Simulation summary

DFT (r2SCAN) predicts that Sr2AlNbO6 in Fm-3m, #225 (uniaxial ε_[111] = +4.5%, ε_⊥ = 0) (remark: without LO-TO splitting) has a top zone-centre optical mode of 798 cm⁻¹.
SevenNet-l3i5+D3(BJ) (machine-learned potential) gives PbZnSeTe in R3m, #160 (with the lattice vectors of HgZnSeTe) (remark: without LO-TO splitting) a top zone-centre optical mode of 235 cm⁻¹.
DFT-PBEsol predicts that CaInVF6 in P312 (remark: without LO-TO splitting) has a top zone-centre optical mode of 491 cm⁻¹.
r²SCAN+D3(BJ) gives PH2F3 in Cmcm, #63 (under an applied pressure of 0.5 GPa) (remark: doubtful: it relaxed to a cell whose proportions differ from the given one's by over 8%; without LO-TO splitting) a top zone-centre optical mode of 2657 cm⁻¹.
PET-OMAD-S (machine-learned potential) predicts that KBr3 in P-1, #2 (remark: without LO-TO splitting) has a top zone-centre optical mode of 174 cm⁻¹.
SevenNet-l3i5+D3(BJ) (machine-learned potential) predicts that K2SrOsO6 in Fm-3m, #225 (remark: without LO-TO splitting) has a top zone-centre optical mode of 801 cm⁻¹.
HSEsol predicts that YPt3P in P4mm, #99 (remark: without LO-TO splitting) has a top zone-centre optical mode of 470 cm⁻¹.
DFT (r2SCAN) gives LaLuCu2O2Se2 in P4mm, #99 (remark: without LO-TO splitting) a top zone-centre optical mode of 492 cm⁻¹.
PET-MAD-S 1.6 (machine-learned potential) predicts that CuCdAs in P6_3mc, #186 (with the lattice vectors of CuZnAs) (remark: without LO-TO splitting) has a top zone-centre optical mode of 255 cm⁻¹.
In the lab, CaO (Fm-3m) shows a highest zone-centre phonon of 311 cm⁻¹. PET-OMat-S (machine-learned potential) gives CaO in P63/mmc (remark: without LO-TO splitting) a top zone-centre optical mode of 509 cm⁻¹.
DFT-PBEsol gives TiSi2S6 in P-31m, #162 (remark: without LO-TO splitting) a top zone-centre optical mode of 401 cm⁻¹.
hybrid DFT (HSE06) gives ScRhPt2 in P4/mmm, #123 (remark: without LO-TO splitting) a top zone-centre optical mode of 244 cm⁻¹.